DFT results

compound	space group	system	method	remark	volume per atom [Å3/atom]	experiment
ZrPtIn	P-62m	-	SevenNet-0 (machine-learned potential)	-	20.0	-
Cs4ZnSb2 (cesium zinc antimonide)	R-3m, no. 166	-	r2SCAN	-	53.5	-
intermetallic TiMo5AlAg	Pmm2, no. 25	-	PET-MAD-S 1.6 (machine-learned potential)	-	15.5	-
inverse perovskite InSc$_3$N	-	-	mBEEF	-	17.9	volume = 17.60 Å³/atom (diffraction)
Sc$_2$PBi	No. 194	-	MACE-MPA-0 (machine-learned potential)	-	22.4	-
CuNiCo	No. 156	-	r2SCAN	-	10.9	-
CaMgO$_2$	No. 59	-	optB88-vdW	-	11.9	-
KNa$_2$PS$_4$	No. 121	-	SG4	-	24.7	-
GaPd$_2$Zr	No. 225	-	MS-B86bl	-	16.4	-
TlWOBr$_4$	No. 12	-0.8% biaxial strain in the (100) plane	r²SCAN+rVV10	-	25.6	-
LiSbTe$_2$	No. 99	-	sX-LDA	-	27.2	-
B2 ZrRh	-	-	MS2	-	17.5	volume = 17.24 Å³/atom (diffraction)
Al$_2$GaN$_3$	No. 44	-	r2SCAN	-	10.7	-
PbSnCa$_4$Te$_6$	No. 12	-	HSE06	-	33.0	-
alpha-ruthenium tetraphosphide	-	-	PET-OMAD-S (machine-learned potential)	-	15.2	RuP4 (P-1): volume = 15.44 Å³/atom (diffraction)
TiYGe	No. 129	-	HISS	-	20.8	volume = 20.85 Å³/atom (diffraction)
β-divanadium nitride	No. 162	-	PET-OMat-S (machine-learned potential)	-	10.6	-
SnZrO$_4$	No. 15	-	r2SCAN	-	11.5	-
Pt$_3$Ti$_3$Ge$_2$C	No. 119	-	r²SCAN+rVV10	-	16.4	-
Mo$_2$ScSi$_2$	No. 127	-	r2SCAN	-	15.2	-
D022 Ni$_3$Ta	-	-	r²SCAN+SOC	-	12.0	volume = 12.26 Å³/atom (diffraction)
LuB	No. 11	-	PBEsol	-	16.0	-
L10 MnPd	P4/mmm	-	SevenNet-l3i5 (machine-learned potential)	doubtful: it relaxed to a cell whose proportions differ from the given one's by over 8%	15.3	volume = 14.84 Å³/atom (diffraction)
As$_2$O$_2$Se	No. 139	-	MS2	-	14.0	-